Simulation summary

ZrSiTe (P4/nmm, tetragonal)
functional: r2SCAN+rVV10
V/N: 22.3 A^3/atom
experiment: volume = 21.58 Å³/atom (diffraction)